Computed values

Crystal; Symmetry; System; expt.; Method; Remark; Highest optical phonon frequency at Γ [cm⁻¹]
Sn2NiRuNb2; I-42d; -; -; GGA-PBEsol; without LO-TO splitting; 249
SnPbO3; C2/m; -; -; GGA-PBEsol; without LO-TO splitting; 663
Ta4Ti4SiGe3; Amm2; -; -; GGA-PBEsol; without LO-TO splitting; 370
PtTiS2Se2; P-3m1; -; -; HSE06+D3(BJ); without LO-TO splitting; 376
RuHf2; P4/mmm; on the lattice of Ta2Ru; -; SevenNet-l3i5 (machine-learned potential); without LO-TO splitting; 220
Pd4Ba4Te3Se; Imm2; -; -; GGA-PBEsol; without LO-TO splitting; 174
LaMg2S3; P-3m1; -; -; HSE; without LO-TO splitting; 366
α-Bi; -; -; highest zone-centre phonon 98 cm⁻¹ (rhombohedral (A7), Raman); PET-OMat-S (machine-learned potential); without LO-TO splitting; 96
SnSe2O6; P21/c; -1.2% biaxial strain in the (100) plane; -; GGA-PBEsol; without LO-TO splitting; 851
beta-PbO2; P42/mnm; +2.4% biaxial strain in the (100) plane, other dimensions held; unstrained PbO2 (P42/mnm): highest zone-centre phonon 653 cm⁻¹ (Raman); r²SCAN; without LO-TO splitting; 586
ScBiSb2S6; R3m; -; -; r2SCAN+D3(BJ); without LO-TO splitting; 328
AuRb5I4; I4/mmm; +1% biaxial strain in the (001) plane; -; r²SCAN; without LO-TO splitting; 92
φ-In2Ag; I4/mcm; at 2 GPa; -; GGA-PBEsol; without LO-TO splitting; 186
AuCs3I2; I4/mmm; -; -; GGA-PBEsol; without LO-TO splitting; 71
TiTaRuAl3; Amm2; -; -; HSE; without LO-TO splitting; 375
GaBAsSb; Pmm2; -; -; GGA-PBEsol; without LO-TO splitting; 558